DFT results

According to r²SCAN, Ge substituting for As in rock-salt InAs (Fm-3m) (1 in 16) has a N(E) within ~0.4 eV of E_F of 0.513 states/eV per atom. At the r2SCAN+SOC level, a neutral C interstitial in Ru6Pt (C2/m) (35-atom cell) shows a N(E) within ~0.4 eV of E_F of 0.931 states/eV per atom. According to r2SCAN+rVV10, a sheet of NbS2 (P-6m2) (1 layer) has a calculated E_g of 0.00 eV. As measured, bulk NbS2 (P63/mmc) has a band gap of 0 eV (a metal, no gap). According to HSE06, neutral silver on the silicon site (Ag_Si) (site 1 of 3) in AgNi₃La₂Si₄ (P4̄m2, tetragonal) (30-atom host supercell) has a N(E) within ~0.4 eV of E_F of 0.412 states/eV per atom. At the r2SCAN+D3(BJ) level, a (110)-oriented surface of AgLa₂P₂O (C2/m, monoclinic) (t_film = 12.1 Å) shows an E_vac − E_VBM of 3.10 eV. At the r2SCAN+rVV10 level, a sheet of Pd2SeS3 (Pc) (2 layers) shows an average nearest-neighbour interatomic distance of 2.222 Å, a z_max − z_min of the atomic positions of 12.98 Å and a mean layer spacing of 7.658 Å. At the PBEsol level, a (100)-oriented surface of Ni₅Fe₄ (I4/mmm, tetragonal) (t_film = 15.0 Å) shows a N(E) within ~0.2 eV of E_F of 1.074 states/eV per atom and a largest atomic spin magnetic moment of 2.928 μ_B. According to PBEsol, Cu₈AuAgCa₄As₆ (I4̄2m, tetragonal) has a N(E) within ~0.4 eV of E_F of 0.301 states/eV per atom and an excess enthalpy over a mechanical mixture of P4̄m2 Ca₂AgCu₄As₃ and P4̄m2 Ca₂AuCu₄As₃ of -0.064 meV/atom. At the PBEsol level, a (112̄0)-oriented surface of BiSnSc₄N₂ (P6̄m2, hexagonal) (t_film = 6.6 Å) shows a N(E) within ~0.2 eV of E_F of 0.709 states/eV per atom. At the r²SCAN level, the (010) surface of Ru3GaAl2 (Cmmm) (19.0 Å film) shows a N(E) within ~0.2 eV of E_F of 0.869 states/eV per atom. According to r²SCAN, Al₂InP₂As (P6₃mc, hexagonal) has a heat of formation of -0.55 eV atom⁻¹. According to PBEsol, a (101)-oriented surface of Al₄CuTi₅ (P4/mmm, tetragonal) (t_film = 5.5 Å) has a work function Φ of 3.85 eV. According to r2SCAN+D3(BJ), VTiHfS₄Te₂ (Cm, monoclinic) has a magnetic moment of 0.22 μ_B/atom. According to r²SCAN, the (11-20) surface of Na2ScO6I (R-3) (8.2 Å film) has a conduction band minimum below the vacuum level of 5.31 eV. At the N12 level, Al₈CoSc₂ (P4/mmm, tetragonal) shows a N(E) within ~0.4 eV of E_F of 0.341 states/eV per atom. At the r²SCAN level, a neutral vacancy on the platinum sublattice (V_Pt) (next to 11 Pt and 1 Te) in Pt₈Te (I4/mmm, tetragonal) (27-atom host supercell) shows an average outward movement of the atoms coordinating the defect site of -0.084 Å and a displacement d_max of the most displaced host atom of 0.396 Å.